{"formula": "β-MnB", "case": "AFM, alternating (010) planes", "xc": "DFT-PBE", "calculated Eg [eV]": 0.00, "measured": "MnB (Pnma): band gap = 0 eV (a metal, no gap)"}
{"formula": "Co3Fe", "sg": "Pm-3m", "xc": "WC", "calculated Eg [eV]": 0.00}
{"formula": "CuAgCd", "sg": "Imma", "xc": "DFT-PBEsol", "calculated Eg [eV]": 0.00}
{"formula": "SnSi9", "sg": "R3m", "xc": "hybrid DFT (HSE06)", "calculated Eg [eV]": 0.38}
{"formula": "rutile MnF2", "xc": "PBE0", "calculated Eg [eV]": 5.63, "measured": "band gap = 9.0 eV (rutile)"}
{"formula": "1T-HfSe2", "sg": "P-3m1", "case": "-3% (0001) biaxial strain, out-of-plane dimension fixed", "xc": "PBE+D3(BJ)", "calculated Eg [eV]": 0.00, "measured": "unstrained HfSe2 (CdI2 type, P-3m1): band gap = 1.13 eV (indirect, optical absorption)"}
{"formula": "HfZrTi2O8", "sg": "Pm", "xc": "HSE06+D3(BJ)", "calculated Eg [eV]": 4.39}
{"formula": "VTiO4", "sg": "I-4m2", "case": "(001) plane strained biaxially by +3.6%", "xc": "DFT (r2SCAN)", "calculated Eg [eV]": 0.00}
{"formula": "In2Zn3S6", "sg": "P3m1", "xc": "hybrid DFT (HSE06)", "calculated Eg [eV]": 0.84, "measured": "band gap = 2.74 eV (powder, diffuse reflectance)"}
{"formula": "L21 SnTiRu2", "case": "keeping the Ru2FeSn lattice", "xc": "DFT-PBEsol", "calculated Eg [eV]": 0.00}
{"formula": "SnGeSi12", "sg": "R3m", "xc": "GFN1-xTB (tight binding)", "remark": "doubtful: so small a gap may close between the k-points", "calculated Eg [eV]": 0.09}
{"formula": "Sn2SeTe", "sg": "P4/mmm", "xc": "HSEsol", "calculated Eg [eV]": 0.00}
{"formula": "VTiCl6", "sg": "P-31m", "case": "uniaxial [0001] strain of -1.6%", "xc": "vdW-DF-cx", "calculated Eg [eV]": 0.00}
{"formula": "AlAuIn2Sb4", "sg": "P-4m2", "case": "keeping the In2GaAlSb4 lattice", "xc": "revTPSS", "calculated Eg [eV]": 0.00}
{"formula": "Mo3Fe3Ga2", "sg": "R-3m", "xc": "DFT-PBE", "calculated Eg [eV]": 0.00}
{"formula": "cubic diamond (C)", "xc": "hybrid DFT (HSE06)", "calculated Eg [eV]": 5.78, "measured": "band gap = 5.3 eV (diamond, 298 K)"}
{"formula": "AlLiSe2", "sg": "R-3m", "xc": "GW (G0W0@PBE)", "calculated Eg [eV]": 2.55, "measured": "AlLiSe2 (Pna21): band gap = 3.6 eV (powder, optical band gap)"}
{"formula": "cubic BiRb3", "sg": "Fm-3m", "case": "uniaxial [111] strain of +1.5%, laterally clamped", "xc": "HSEsol", "calculated Eg [eV]": 0.44}
{"formula": "BaCaZr2O6", "sg": "Imm2", "xc": "DFT-PBEsol", "calculated Eg [eV]": 3.61}
{"formula": "GeSe", "case": "two-dimensional structure, +0.75% equibiaxial in-plane strain", "xc": "DFT-PBE", "calculated Eg [eV]": 1.17}
{"formula": "CdTeMoO6", "case": "two-dimensional structure, +1% equibiaxial in-plane strain", "xc": "HSE06@PBE", "calculated Eg [eV]": 4.67}
{"formula": "NiCoMo4", "sg": "R-3m", "case": "at p = 3 GPa", "xc": "DFT-PBE", "calculated Eg [eV]": 0.00}
{"formula": "L10 MnGa", "xc": "r²SCAN+rVV10", "remark": "not the ground state; doubtful: it relaxed to a cell whose proportions differ from the given one's by over 8%", "calculated Eg [eV]": 0.00}
{"formula": "Ca2Cd6SiGe", "sg": "P4mm", "case": "-1.6% uniaxial strain along [001]", "xc": "DFT-PBEsol", "calculated Eg [eV]": 0.00}